Simulation summary

Q: What does r2SCAN+rVV10 give for orthorhombic GeS2?
A: The hydrostatic charge constant (dh) is 2.4 pC/N, the minimum principal piezoelectric strain coefficient for a field along the polar axis is -1.05 pC/N, the maximum shear piezoelectric coefficient is 8.7 pC/N and the largest squared coupling factor of the thickness-shear mode is 0.8 %.

Q: What does DFT (r2SCAN) give for BaMgSbF in P4/nmm?
A: The G is 25 GPa and the elastic modulus is 64 GPa.

Q: What does DFT (r2SCAN) give for Mg3BiSb in P3m1, #156?
A: The G is 18 GPa and the elastic modulus is 47 GPa.

Q: What does r2SCAN+rVV10 give for chalcopyrite AgInS2 in I-42d, #122?
A: The mean atomic volume is 24.2 Å^3/atom.
Experimentally, it has a volume of 24.16 Å³/atom (diffraction).

Q: What does r2SCAN, from the optical spectrum give for Ca4Nb25O40 in P2/m, #10?
A: The free-carrier plasma frequency ωp is 1.83 eV.

Task: estimate the DFT (r2SCAN) result for CaYMg in P4/nmm, #129.
Answer: formation energy -0.05 eV/atom

Task: estimate the the bands' velocities (r2SCAN, with PBEsol's spin-orbit correction) result for SbTe5 in P2/m, #10.
Answer: bare plasma frequency from the r2SCAN functional, after any correction for spin-orbit effects 2.40 eV

Task: estimate the hybrid DFT (HSE06) result for Li2Ti4O9 in P-3c1.
Answer: formation energy -3.02 eV/atom